{"formula": "beryllonite (NaBePO4)", "xc": "r2SCAN0", "cell volume per atom [Å3/atom]": 10.5, "observed": "volume 10.74 Å³/atom (diffraction)"}
{"formula": "cubic elpasolite Cs2KMnF6", "xc": "revTPSS", "incompressibility [GPa]": 31}
{"formula": "AlAs", "xc": "PBEsol", "unit cell dimension a [angstrom]": 5.676, "observed": "a = 5.668 Å (sphalerite, 300 K)"}
{"formula": "MnTiO3-I", "xc": "r2SCANh", "remark": "without LO-TO splitting", "highest phonon wavenumber at q = 0 (without LO–TO splitting) [cm^-1]": 693, "observed": "highest zone-centre phonon 684 cm⁻¹ (ilmenite, ceramic, 300 K, Raman spectroscopy)"}
{"formula": "scheelite-type LiGdF4", "xc": "r2SCAN", "atomization energy per atom [eV atom⁻¹]": 5.51}
{"formula": "ScCu2", "sg": "I4/mmm, No. 139", "xc": "rVV10", "heat of formation [eV atom⁻¹]": -0.28}
{"formula": "cubic BSb", "xc": "HSE06, corrected for spin-orbit coupling", "calculated smallest direct band-gap energy Eg,dir [eV]": 3.14}
{"formula": "Hf2InC MAX phase", "sg": "P6_3/mmc, No. 194", "xc": "r2SCAN+D4", "longitudinal sound velocity [km/s]": 4.92, "shear wave velocity [km/s]": 2.99, "Debye temperature [K]": 378, "observed": "Debye temperature 330 K (211 MAX phase, calorimetric)"}
{"formula": "BaGa4Se7", "sg": "Pc", "xc": "LDA", "cell volume per atom [Å3/atom]": 24.8, "observed": "volume 26.01 Å³/atom (93 K, diffraction)"}
{"formula": "helvine (Be3Mn4Si3O12S)", "xc": "r2SCAN+U", "cell volume per atom [Å3/atom]": 12.4, "observed": "volume 12.14 Å³/atom (diffraction)"}
{"formula": "BaMn2Sb2", "sg": "I4/mmm, No. 139", "xc": "revPBE", "unit cell dimension a [angstrom]": 4.432, "lattice parameter c [angstrom]": 14.329, "observed": "a = 4.397, c = 14.33 Å (tetragonal ThCr2Si2-type, single crystal, 300 K, single-crystal XRD)"}
{"formula": "YCd4O(BO3)3", "sg": "Cm", "xc": "r2SCAN+D4", "calculated smallest direct band-gap energy Eg,dir [eV]": 2.85}
{"formula": "B2 RuAl", "sg": "Pm-3m, No. 221", "xc": "revTPSS", "cell volume per atom [Å3/atom]": 13.2, "observed": "volume 13.39 Å³/atom (diffraction)"}
{"formula": "rock-salt SrTe", "sg": "Fm-3m", "xc": "rev-vdW-DF2", "cell volume per atom [Å3/atom]": 36.9}
{"formula": "orthorhombic ZnSb", "xc": "PBEsol", "incompressibility [GPa]": 57, "observed": "bulk modulus 54.75 GPa (single crystal, 300 K, Hill average of ultrasonic elastic constants)"}
{"formula": "bcc Fe", "sg": "Im-3m, No. 229", "xc": "r2SCAN+D4", "cell volume per atom [Å3/atom]": 11.7, "observed": "volume 11.76 Å³/atom (298 K, diffraction)"}
{"formula": "wurtzite CdSe", "sg": "P63mc", "xc": "PBE0", "static dielectric constant ε0": 9.3, "observed": "static permittivity 10 (300 K)"}
{"formula": "BaV6O11", "sg": "P63/mmc", "xc": "PBE0", "spin moment of vanadium [Bohr magnetons]": 1.53}
{"formula": "zircon (ZrSiO4)", "xc": "HSE06+D3", "incompressibility [GPa]": 239, "observed": "bulk modulus 227.98 GPa (zircon, single crystal, 298 K, adiabatic, Hill average from single-crystal elastic constants, ultrasonic pulse)"}
{"formula": "BaGa2Si2O8", "sg": "C2/c", "case": "on the r2SCAN+D4 structure", "xc": "r2SCAN", "remark": "of the electrons alone, at long wavelengths", "refractive index": 1.65, "refractive index anisotropy (Δn)": 0.0171}
{"formula": "Cr2(SO4)3", "sg": "R-3, No. 148", "xc": "PBE0", "heat of formation [eV atom⁻¹]": -1.69, "observed": "formation enthalpy -695.7 kcal/mol, or -1.775 eV/atom (298 K)"}
{"formula": "CeCoIn5", "sg": "P4/mmm", "xc": "PBEsol", "C33 [GPa]": 141, "C44 [GPa]": 42.6, "C66 [GPa]": 50.8}
{"formula": "Na2W2O7", "sg": "Cmce, No. 64", "xc": "r2SCAN0", "calculated smallest direct band-gap energy Eg,dir [eV]": 6.68}
{"formula": "cotunnite-type SnCl2", "sg": "Pnma", "xc": "PBE", "heat of formation [eV atom⁻¹]": -1.05, "observed": "formation enthalpy -331 kJ/mol (orthorhombic)"}